With SevenNet-0 (machine-learned potential), we obtain for IrPdZnSn [I-4m2] a volume of 16.0 A^3/atom.
Calculations on tetragonal BiTi$_3$ [I4/mcm] with r²SCAN yield a volume of 19.2 A^3/atom.
With SevenNet-0 (machine-learned potential), we obtain for monoclinic ordered Ga$_{0.5}$Al$_{0.5}$P [Cm] a volume of 20.9 A^3/atom.
In the lab, NiErSb (F-43m) shows a volume of 20.55 Å³/atom (diffraction). With PET-OMat-S (machine-learned potential), we obtain for half-Heusler NiErSb a volume of 20.9 A^3/atom.
With HSE06+D3, we obtain for HfW2O8 [P-3m1] a volume of 16.7 A^3/atom.
Calculations on Y2RuFe3 [P63/mmc] with PBEsol yield a volume of 15.6 A^3/atom.
Calculations on Hf3ZrO [Pm-3m] with PBEsol yield a volume of 17.8 A^3/atom.
With PET-MAD-S 1.6 (machine-learned potential), we obtain for monoclinic Si$_5$CGe$_4$ [Cm] a volume of 18.8 A^3/atom.
Calculations on trigonal ThNa$_2$F$_6$ [P$\bar{3}$1m] with PET-MAD-S 1.6 (machine-learned potential) yield a volume of 15.6 A^3/atom.
When Al2O3 (R-3c) is measured, the volume is 8.50 Å³/atom (diffraction). Calculations on Al2O3 [P21/c] with r²SCAN yield a volume of 9.5 A^3/atom.
Calculations on tetragonal RuTi$_2$ [I4/mmm] with PBEsol yield a volume of 14.8 A^3/atom.
Calculations on tetragonal NiCaSb$_2$ [P4/nmm] with r2SCAN+rVV10 yield a volume of 23.0 A^3/atom.
In the lab, ZnSrO2 (Pnma) shows a volume of 13.90 Å³/atom (diffraction). Calculations on trigonal ZnSrO$_2$ [P3$_1$21] with r²SCAN yield a volume of 15.2 A^3/atom.
Calculations on trigonal K$_3$Cl$_2$I [P$\bar{3}$m1] with HSE06 yield a volume of 36.1 A^3/atom.
Calculations on cubic Ru$_3$CoV$_4$ [Im$\bar{3}$m] with r²SCAN yield a volume of 13.1 A^3/atom.
With rev-vdW-DF2, we obtain for SnPtTeS3 [P1] a volume of 23.0 A^3/atom.
Calculations on Y2FeAl6 [Fm-3m] with r²SCAN (remark: doubtful) yield a volume of 18.5 A^3/atom.
With PBEsol, we obtain for monoclinic CrP$_2$ [C2/m] a volume of 12.2 A^3/atom.
With r²SCAN, we obtain for La4Ni3PtSn2 [Cm] a volume of 23.6 A^3/atom.
Calculations on hexagonal SnInCu$_6$ [P$\bar{6}$m2] with PBEsol yield a volume of 13.7 A^3/atom.
With PBEsol, we obtain for trigonal CdCrO$_6$I [P312] (remark: not the ground state) a volume of 12.1 A^3/atom.
With PBEsol, we obtain for VMnNiGa [F-43m] a volume of 11.7 A^3/atom.
Calculations on orthorhombic PbCs$_2$Cl$_2$IBr [Fmm2] with HSE06 yield a volume of 43.9 A^3/atom.
Experiment gives CrPbO4 (P21/c) a volume of 14.67 Å³/atom (diffraction). With HSE06, we obtain for tetragonal CrPbO$_4$ [I4$_1$/a] a volume of 14.2 A^3/atom.